| Formula | Symmetry | measured | Theory | Volume [Å³ per atom] |
|---|---|---|---|---|
| L12 Ag3Mg | - | volume = 17.34 Å³/atom (diffraction) | EAM (force field) | 18.2 |
| orthorhombic O3Te | No. 62 | O3Te (R-3c): volume = 11.35 Å³/atom (diffraction) | SevenNet-l3i5 (machine-learned potential) | 12.4 |
| monoclinic Br2MoO2 | No. 9 | - | vdW-DF2 | 24.0 |
| rhombohedral BaBrCuO2Sr | No. 160 | - | MACE-MPA-0 (machine-learned potential) | 25.0 |
| L10 GaMn | - | - | CHGNet 0.3.0 (machine-learned potential) | 13.6 |
| NaLiS | F-43m | - | PBE | 20.0 |
| GaAlNAs | P3m1 | - | PBE | 17.1 |
| triclinic B2Li2Na2O5 | No. 1 | B2Li2Na2O5 (Cmcm): volume = 10.07 Å³/atom (296 K, diffraction) | PBE | 10.5 |
| 3R-GaSe | - | GaSe (P63/mmc): volume = 24.13 Å³/atom (diffraction) | PBE+D3(BJ) | 24.5 |
| tetragonal Al8LaY3 | No. 115 | - | PBE | 20.9 |
| C14 Al2Zr | - | - | EAM (force field) | 18.6 |
| monoclinic ordered Ge0.5Si0.5O2 | No. 5 | - | PBEsol | 15.7 |